Calculated properties

At the PET-OMat-S (machine-learned potential) level, orthorhombic Pb4SSe2Te (space group #65) shows a lowest optical phonon at the zone centre (negative if imaginary) of 17.33 cm⁻¹.

At the r2SCAN level, tetragonal Cs2TiBr4Cl2 (space group #139) (on the lattice of Rb2TiBr4Cl2) shows a mean distance to the nearest neighbour of 2.713 Å and a mean distance from the Cs site to its 12 nearest neighbours of 3.680 Å.

At the PET-OMat-S (machine-learned potential) level, tetragonal AuZn2AlTe4 (space group #121) shows a shear modulus (Hill average) of 19.32 GPa, a Young's modulus (Hill average) of 50.63 GPa, an elastic constant C11 of 61.27 GPa, an elastic constant C12 of 36.56 GPa, an elastic constant C13 of 36.49 GPa and an elastic constant C33 of 58.98 GPa.

According to r2SCAN, hexagonal TaCu3 (space group #187) has a volume of 13.6 Å³/atom.

At the PBEsol level, tetragonal FeRh3Al2 (space group #123) (+3% uniaxial strain along [100], other dimensions held) shows a density of states within about 0.2 eV of the Fermi level of 0.553 states/eV per atom, a spin polarisation near the Fermi level of -62.31 %, a largest spin moment on one atom of 3.209 μB, an energy relative to the unstrained cell of 10.35 meV/atom and a uniaxial stress, positive in tension of 7.881 GPa.

Experimentally, Nb2N (hexagonal, P63/mmc) has a band gap of 0 eV (a metal, no gap). According to rev-vdW-DF2, orthorhombic Nb2N (space group #58) has a computed band gap of 0.00 eV.

At the PBEsol level, HfTi4Mn (space group C2/m) shows a lowest optical phonon at the zone centre (negative if imaginary) of 110.8 cm⁻¹.

At the PBEsol level, Ta2Ti2Ir3Rh (space group Fmmm) shows a bulk modulus of 263 GPa.

According to PBEsol, orthorhombic K2CuAuO4 (space group #38) has a volume of 18.4 Å³/atom.

According to r2SCAN+D3(BJ)-ATM+SOC, cubic HfPdCuIn (space group #216) (+3% biaxial strain in the (110) plane) has a volume of 17.2 Å³/atom.

According to HSE06, tetragonal LuAsTe (space group #129) has a lowest optical phonon at the zone centre (negative if imaginary) of -113.8 cm⁻¹.

At the WC level, rhombohedral LiLuC2O6 (space group #148) shows a formation energy of -2.19 eV/atom.

At the r2SCAN level, rhombohedral Hf2ZrN2 (space group #166) shows a resistivity times mean free path, ρλ (along c) of 15.86 10⁻¹⁶ Ω m².

According to PBEsol, monoclinic MgY4Se7 (space group #8) (+3% uniaxial strain along [010]) (remark: doubtful) has a mean electronic relative permittivity of 8.567 and a long-wavelength refractive index (mean over directions) of 2.927.

Experiment gives As2O3 (P21/c) at ambient pressure a volume of 15.30 Å³/atom (diffraction). At the r2SCAN level, trigonal As2O3 (space group #159) (at 5 GPa) shows a volume of 13.0 Å³/atom.

At the HSE06 level, α-Zn2V2O7 shows a computed smallest direct gap of 4.151 eV.

As measured, PtO2 (Pnnm) has a = 4.484, b = 4.539, c = 3.136 Å (experimental value quoted from Range et al. 1987, on the paper's own axes). As measured, PtO2 (P-3m1) has a density of 10.2 g/cm³. At the HSE06 level, beta-PtO2 (space group Pnnm) shows a lattice constant a of 4.531 Å, a lattice constant b of 4.495 Å, a lattice constant c of 3.123 Å, a density of 11.86 g/cm³, a mean distance to the nearest neighbour of 1.990 Å and a shortest distance from O to its first shell of neighbours of 1.990 Å.

According to SevenNet-0 (machine-learned potential), tetragonal AgCuCdSiSe4 (space group #82) has a shear modulus (Hill average) of 13.71 GPa, a Young's modulus (Hill average) of 37.86 GPa, an elastic constant C11 of 68.54 GPa, an elastic constant C12 of 49.58 GPa, an elastic constant C13 of 46.18 GPa and an elastic constant C33 of 58.54 GPa.

According to SevenNet-l3i5 (machine-learned potential), Pb5SSe3Te (space group R3m) (remark: without LO-TO splitting) has a highest zone-center phonon of 193 cm-1.

At the PBEsol level, trigonal TiNbCN (space group #164) shows a volume of 10.5 Å³/atom.

According to PBEsol, trigonal Hf2CN4 (space group #164) (+2% uniaxial strain along [0001]) has an energy relative to the unstrained cell of 3.952 meV/atom and a uniaxial stress, positive in tension of 5.382 GPa.

In experiments on unstrained W (Pm-3n), the volume is 16.42 Å³/atom (diffraction). At the PET-OMat-S (machine-learned potential) level, beta-W (+0.75% biaxial strain in the (001) plane) shows a volume of 16.6 Å³/atom.

According to PET-OMat-S (machine-learned potential), trigonal Ga5AlN4As2 (space group #156) (remark: without LO-TO splitting) has a highest zone-center phonon of 591 cm-1.

According to HSE06, tetragonal MgZnHg2S4 (space group #121) has a computed band gap of 1.83 eV.

At the PBEsol+DMFT level, orthorhombic WRu3N4 (space group #25) shows a computed band gap of 0.00 eV.

At the optB88-vdW level, LiThNTe (space group R-3m) shows a volume of 21.6 Å³/atom.

According to MACE-MPA-0 (machine-learned potential), trigonal InAl2N3 (space group #156) (-3% uniaxial strain along [0001]) has an energy relative to the unstrained cell of 11.59 meV/atom and a uniaxial stress, positive in tension of -10.07 GPa.

At the HSE06 level, trigonal Sn7Ge3PbSi (space group #156) shows a computed band gap of 0.00 eV.

At the MACE-MPA-0 (machine-learned potential) level, orthorhombic LaNiIn2Si (space group #44) (remark: without LO-TO splitting) shows a highest zone-center phonon of 290 cm-1.

At the HSE06 level, monoclinic AlPO4 (space group #4) (+1.2% biaxial strain in the (001) plane) shows a longest distance from Al to its first shell of neighbours of 1.736 Å and a strain normal to the (001) plane of -0.360 %.

According to r2SCAN+D3(BJ)-ATM, cubic Ba3GeO5 (space group #215) has a formation energy of -2.71 eV/atom.

According to r2SCAN+D3(BJ)-ATM, orthorhombic InAl3P4 (space group #25) has a volume of 21.5 Å³/atom.